Computed values

Q: What does r2SCAN+rVV10, for the best-conducting or the mean polarisation give for 1201-type CuO5Sr2Tl?
A: The photon energy for an interband contribution of 1 to the imaginary permittivity (light polarized along the best-conducting direction or polarization-averaged) is 0.35 eV and the energy of the lowest-lying plasmon mode for the most conducting or the mean polarization is 11.87 eV.

Task: estimate the HSE06 result for hexagonal As2CaW in P6_3/mmc, no. 194.
Answer: theoretical energy gap 0.35 eV

Task: estimate the r2SCAN+rVV10 result for tetragonal HLi2MgP in P4/mbm, no. 127.
Answer: volumetric mass density 1.89 g cm⁻³ and cohesive energy 2.82 eV atom⁻¹

Task: estimate the r2SCAN+rVV10 result for tetragonal H11La4 in I4/mmm, no. 139.
Answer: cell volume per atom 11.6 Å3/atom

Task: estimate the r2SCAN+rVV10 result for InGeI5 in P4/n.
Answer: net magnetic moment μ 0.00 μB per atom

Task: estimate the r2SCAN result for tetragonal BiGe2Mg3Pt3 in I-4m2, no. 119.
Answer: net magnetic moment μ 0.00 μB per atom

Task: estimate the r2SCAN result for double perovskite Ba2MoO6Zn (remark: without LO-TO splitting).
Answer: highest optical phonon frequency at Γ 779 cm⁻¹
In the lab, Ba2MoO6Zn (Fm-3m) shows a highest zone-centre phonon of 785 cm⁻¹ (powder, Raman).

Task: estimate the HSE06 result for monoclinic CdF2OZn in Cc, no. 9.
Answer: theoretical energy gap 2.42 eV

Task: estimate the r2SCAN result for monoclinic Ag2AsCuS4 in Pc, no. 7.
Answer: ΔEf -0.19 eV atom⁻¹

Task: estimate the r2SCAN+rVV10 result for orthorhombic Ca2GeIr2 in Immm, no. 71.
Answer: volumetric mass density 8.85 g cm⁻³, energy above the convex hull of competing phases 70 meV/atom, cohesive energy 5.34 eV atom⁻¹ and D(EF) 0.52 per eV per atom

Q: What does r2SCAN give for Ca2Pd2Ag in Immm?
A: The phonon-limited resistivity at 300 K along the most conductive direction (r2SCAN) is 5.89 μΩ cm, the resistivity anisotropy ρ_max/ρ_min (r2SCAN) is 1.65, the phonon-limited resistivity at 77 K from the Ziman formula (r2SCAN) is 1.43 μΩ cm, the r2SCAN relative temperature coefficient of the electron-phonon resistivity, d(ln ρ)/dT, at 300 K is 0.347 % per K, the Drude mean free time of electrons at 300 K from the r2SCAN functional is 29.7 fs and the ħω_p (r²SCAN) is 4.80 eV.

Task: estimate the PBEsol, Reuss's bound at 300 K result for cubic LaP6Rh6Sr4 in Im-3m, no. 229.
Answer: PBEsol-calculated K_Reuss at 300 K 112 GPa

Task: estimate the r2SCAN result for monoclinic I2Sn in C2/m, no. 12.
Answer: hole effective mass in the heaviest direction 2.10 mₑ, energy separation between the highest and second-highest valence bands at the VBM k-point 0.24 eV, minimum energy separation to the next conduction band for states near the CBM 0.53 eV, minimum energy spacing between the highest and second-highest valence bands near the band edge 0.10 eV and average in-plane electron effective mass (r2SCAN) 0.23 mₑ

Task: estimate the HSE06 result for hexagonal CaCl6Pb2 in P-62m, no. 189.
Answer: theoretical energy gap 3.88 eV

Task: estimate the r2SCAN+rVV10 result for tetragonal InMgN in P4/nmm, no. 129.
Answer: energy above the convex hull of competing phases 41 meV/atom and D(EF) 0.12 per eV per atom

Q: What does r2SCAN give for hexagonal HgPbSr in P6_3/mmc, no. 194?
A: The volumetric mass density is 8.55 g cm⁻³, the energy above the convex hull of competing phases is 46 meV/atom, the cohesive energy is 2.24 eV atom⁻¹ and the D(EF) is 0.14 per eV per atom.

Task: estimate the PBE, from the optical spectrum result for D022 Ga3Ta (wavelength: 633, thickness: 10).
Answer: conduction-electron plasma energy 2.81 eV

Task: estimate the r2SCAN+rVV10 result for monoclinic Br5I2LaRa2 in P2_1/m, no. 11 (remark: without LO-TO splitting).
Answer: highest optical phonon frequency at Γ 146 cm⁻¹

Q: What does HSE06 give for monoclinic CuK3Mo2O8 in C2/c, no. 15?
A: The theoretical Eg (direct) is 3.26 eV.

Q: What does r2SCAN give for trigonal CaIn3P3 in P3m1, no. 156?
A: The shear elastic modulus is 37 GPa and the E-modulus is 93 GPa.

Q: What does r2SCAN give for orthorhombic AgAlCs2P2 in Ibam, no. 72?
A: The high-frequency dielectric constant ε∞ (r2SCAN) is 7.25.

Task: estimate the r2SCAN result for trigonal AcAlI in P-3m1, no. 164.
Answer: flat-surface absorptance averaged over the solar spectrum 65 %, −Re(ε)/Im(ε) at a wavelength of 633 nm 0.00, reflectance (633 nm) 31 % and light transmittance τv of a layer of thickness 10 nm under daylight illumination 45 %

Task: estimate the r2SCAN+rVV10 result for CsSH in I4/m.
Answer: net magnetic moment μ 0.00 μB per atom

Q: What does HSE06 give for orthorhombic As3ClGa4S in Pmn2_1, no. 31?
A: The theoretical Eg (direct) is 1.51 eV.